Computed values

Rh4Pd (No. 71) | HSEsol (remark: doubtful: a missing or small moment may come from starting with too little spin, or none) | volume per atom: 13.4 Å³ per atom
(110)-oriented chalcopyrite CuBSe2 surface (No. 122), 9.3 Å thick film | r2SCAN+D3(BJ)-ATM | E_vac − E_VBM: 5.26 eV
(100)-oriented lithium chloride surface (No. 136), 13.1 Å thick film | HSE06 | surface energy σ: 0.16 J/m^2
TiNi3Ge2 (No. 194), Si_Ge, sublattice concentration 1/12 | LDA (remark: doubtful: it includes the strain energy of another functional's geometry) | energy of substitution: -0.58 eV
Ba2Ti5O9 (P4/mmm), neutral Ba vacancy, 32-atom cell, from the pure elements | r2SCAN+D3(BJ)-ATM | formation energy E_f: 5.00 eV
Sc3Ag4Ge2 (P31m), neutral Ag interstitial, 27-atom cell | r2SCAN | DOS within ~0.4 eV of EF: 0.383 states/eV per atom
Cu4Sn3Pb5 (No. 215) | r2SCAN+SOC (remark: doubtful) | DOS within ~0.4 eV of EF: 0.535 states/eV per atom | enthalpy of mixing ΔH_mix from the Fm-3m end members CuSn2 and CuPb2: 22.93 meV atom⁻¹
TiNbWCo9 (No. 38), Ir_Co (next to 8 Co, 2 Nb and 2 W), sublattice concentration 1/18 | HSE06 | energy of substitution: -1.19 eV
Fe2AlB2 (No. 65) | OFR2 | DOS within ~0.4 eV of EF: 0.352 states/eV per atom | spin polarization near EF: -2.43 % | max. atomic spin moment ms: 1.358 Bohr magnetons [measured: ordered moment = 1.19 μB (powder, for Fe, 2 K, saturation magnetization per Fe atom)]
TiNb4Mo5 (P4/mmm), (110) surface, 9.0 Å film | HSE06 | WF: 4.57 eV
Ru4Co, slab model of the (0001) surface, thickness ≈ 11 Å, indexed as {111} in the underlying cubic cell, Fe substituted for the outermost Ru | MS-B86bl (remark: doubtful) | WF: 4.22 eV
(010)-oriented Na2Cu2CrTe4 surface (No. 12), 7.9 Å thick film | r2SCAN+rVV10 | WF: 4.44 eV